1. cubic VSrO<sub>3</sub> (Pm-3m): PBEsol (remark: doubtful) average volume per atom 11.2 A^3/atom [experiment: volume 11.33 Å³/atom (diffraction)]
2. titanium tantalum silicide (Ti<sub>3</sub>Ta<sub>3</sub>Si<sub>4</sub>) (Amm2): PET-OMat-S (machine-learned potential) G<sub>Hill</sub> 112.2 GPa, Young's modulus (Voigt–Reuss–Hill average) 277.2 GPa, Hill-averaged Poisson ratio 0.235, longitudinal wave speed c<sub>L</sub> in a polycrystal 6.156 km/s, transverse sound velocity v<sub>t</sub> of the polycrystalline aggregate 3.624 km/s, Debye temperature from elastic constants 479.4 K
3. sodium molybdenum fluoride (Na<sub>2</sub>MoF<sub>6</sub>) (P-31m), ε<sub>biax</sub> = +1.5% in the (10-10) plane: LDA magnetization M 0.22 μB/atom
4. Ge2Sb2Se5 (P3m1): r2SCAN+rVV10 density of states within about 0.4 eV of the Fermi energy 0.317 states/eV per atom, relative energy taking the P-3m1 atomic ordering with 29% unlike-species pairs as zero 47.06 meV atom⁻¹
5. In2AlAsSb2 (F222), +2% uniaxial strain along [001]: r2SCAN lattice parameter a 3.104 Å, b 7.863 Å, c 24.49 Å, density 6.390 g/cm³, average nearest-neighbour interatomic distance 2.830 Å, minimum first-shell distance around In 2.854 Å
6. ScIn2SiO2 (C2/c), at 1 GPa: r2SCAN lattice parameter a 6.183 Å, b 12.67 Å, c 5.938 Å, density 5.275 g/cm³, average nearest-neighbour interatomic distance 2.256 Å, O-site bond length averaged over the 6 nearest neighbours 2.500 Å
7. Ag<sub>2</sub>POF<sub>5</sub> (Imm2): PBEsol (remark: doubtful: two programs disagree under PBEsol) hole effective mass m<sub>h</sub>* harmonically averaged over directions 7.558 m_e
8. barium cadmium oxide (Ba<sub>2</sub>CdO<sub>3</sub>) (I4/mmm), with the lattice vectors of Sr<sub>2</sub>CdO<sub>3</sub>: MS2 computed E<sub>gap</sub> 1.84 eV
9. Pt<sub>2</sub>HfSe<sub>3</sub>Te<sub>3</sub> (P3m1): rev-vdW-DF2 (remark: doubtful: it includes the strain energy of another functional's geometry) formation enthalpy -0.49 eV atom⁻¹
10. N (nitrogen) (P6<sub>3</sub>/mmc): rev-vdW-DF2 (remark: doubtful: a reported test of magnetic order or of stability may not show what is said of it) elastic constant C<sub>11</sub> 4.19 GPa, elastic constant C<sub>12</sub> 2.12 GPa, elastic constant C<sub>13</sub> 1.70 GPa, elastic constant C<sub>33</sub> 8.98 GPa, elastic constant C<sub>44</sub> -2.23 GPa [experiment: C11 2.307 GPa (single crystal, 47.5 K, Brillouin scattering), C12 1.454 GPa (single crystal, 47.5 K, Brillouin scattering), C13 1.274 GPa (single crystal, 47.5 K, Brillouin scattering), C33 2.488 GPa (single crystal, 47.5 K, Brillouin scattering), C44 0.32 GPa (single crystal, 63 K, Brillouin scattering)]
11. BaPb2Ta2O8 (R3m): OFR2 hole effective mass m<sub>h</sub>* harmonically averaged over directions 1.187 m_e
12. Ta<sub>6</sub>PtAl<sub>2</sub> intermetallic (P-62m): r2SCAN density of states within about 0.2 eV of the Fermi energy 0.453 states/eV per atom